DFT results

At the HSE06@PBE level, germanium (Ge) [Cmcm] (remark: doubtful: the step to a band edge, which was taken from another method's bands, may not hold here) shows a calculated smallest direct gap of 0.741 eV.

At the DFT (PBE) level, β-trigermanium tetranitride (uniaxial strain ∥ [0001]: +2%) shows a mean transverse strain of -0.391 %.

According to DFT (PBE), NbP [P63/mmc] has a volume of 16.2 Å³/atom.

At the PBE+D3(BJ) level, GaAl2B3N6 [Amm2] shows a lattice constant a of 5.690 Å, a lattice constant b of 2.791 Å, a lattice constant c of 15.12 Å, a density of 3.321 g/cm³ and a mean distance to the nearest neighbour of 1.571 Å.

According to PET-OMat-S (machine-learned potential), WNi2Al [Fm-3m] has a shear modulus (Hill average) of 43.64 GPa, a Young's modulus (Hill average) of 122.5 GPa, an elastic constant C11 of 227.3 GPa, an elastic constant C12 of 201.8 GPa, an elastic constant C44 of 92.79 GPa and a Poisson's ratio (Hill average) of 0.403.

According to GFN1-xTB (tight binding), titanium(III) nitride (TiN) (+1% (110) biaxial strain) has a volume of 9.3 Å³/atom. When unstrained TiN (Fm-3m) is measured, the volume is 9.51 Å³/atom (diffraction).

According to DFT (PBE), tetragonal zirconium oxide sulfide [P4/nmm] (+0.75% (001) biaxial strain) has a strain normal to the (001) plane of -0.584 %.

According to DFT-LDA, Rb2KTaO8 [I-42m] (remark: doubtful: it includes the strain energy of another functional's geometry) has a formation energy of -1.71 eV/atom.

According to DFT (PBE), HfTaPd2Si4 [Pm] (+1% (100) biaxial strain) has a volume of 16.3 Å³/atom.

According to DFT-LDA, Ga5P2Bi3 [Imm2] has a calculated band gap of 0.00 eV.

According to r²SCAN+rVV10, BiSb3Se2Te4 [Cm] (uniaxial strain ∥ [010]: +1.5%) (remark: doubtful: the gap is so narrow that the bands may be crossed or inverted) has a calculated smallest direct gap of 0.078 eV.

At the DFT (PBE) level, FeNiSi2O6 [R-3] shows a volume of 10.9 Å³/atom.

According to vdW-DF-C09, VMoSe5 [I4mm] has a formation energy of 0.12 eV/atom.

According to SCAN, Co4GeSi3 [P21] (remark: doubtful: it includes the strain energy of another functional's geometry) has a formation energy of -0.38 eV/atom.

According to GFN1-xTB (tight binding), SnSi4C5 [I-4] has a hole mass (harmonic mean over directions) of 0.777 m_e.

According to DFT (PBE), CaF2-type cobalt disilicide (uniaxial strain ∥ [111]: -0.5%) has a volume of 12.8 Å³/atom. When unstrained CoSi2 (Fm-3m) is measured, the volume is 12.87 Å³/atom (diffraction).